Computed values

At the HSE level, the (100) surface of rutile titanium(IV) oxide (slab thickness = 11.5 Å) shows an IP of 8.67 eV. As measured, TiO2 (P42/mnm) has an ionisation energy of 8.2 eV ((110) face).
According to GGA-PBEsol, the (11-20) surface of Cd5S2SeTe2 (space group R3m) (4.3 Å film) has an IP of 5.63 eV.
At the PBE+D3(BJ) level, a sheet of Ga2TeSe (space group P-3m1) (2 layers) shows an IP of 5.36 eV.
At the GGA-PBEsol level, a nanosheet of ordered HfTe0.25S1.75 (remark: doubtful) shows an IP of 5.73 eV.
At the r²SCAN level, the (100) surface of thorium oxide selenide (ThOSe) (space group P4/nmm) (slab thickness = 6.0 Å) shows an IP of 4.92 eV.
According to GGA-PBEsol, the (010) surface of AgGaAsBr (space group Cc) (slab thickness = 12.5 Å) has an IP of 4.85 eV.
According to PBE+D3(BJ), the (0001) surface of beta-Si3N4 (space group P63/m) (4.4 Å film) has an IP of 5.96 eV.
According to PBE+D3, a nanosheet of SrSbSe3 has an IP of 6.20 eV.
At the DFT-LDA level, the (100) surface of t-hafnium(IV) oxide (slab thickness = 3.5 Å) shows an IP of 6.38 eV.
According to r²SCAN+D3(BJ), a nanosheet of WMoS2Se2 (space group Pm) (1 ML) has an IP of 5.67 eV.
According to PBE+D3(BJ), the (100) surface of ordered Sn0.5Ge0.5O2 (space group Cmmm) (slab thickness = 12.9 Å) has an IP of 7.84 eV.
At the HSE06@PBE level, the (11-20) surface of Li2BiNbO6 (space group R-3) (slab thickness = 10.5 Å) shows an IP of 8.40 eV.
At the GGA-PBEsol level, the (010) surface of lanthanum yttriate (LaYO3) (space group P2_1/m) (slab thickness = 5.6 Å) shows an IP of 3.87 eV.
At the GGA-PBEsol level, the (11-20) surface of TaSiC2 (space group R3m) (slab thickness = 6.4 Å) shows an IP of 4.30 eV.
According to PBE+D3(BJ), a nanosheet of Bi2Sb2SeTe5 (space group Pm) (2-layer-thick film) (remark: doubtful) has an IP of 5.05 eV.
At the HSE level, the (11-20) surface of ordered PbS0.5Se0.5 (space group R-3m) (slab thickness = 4.3 Å) shows an IP of 5.29 eV.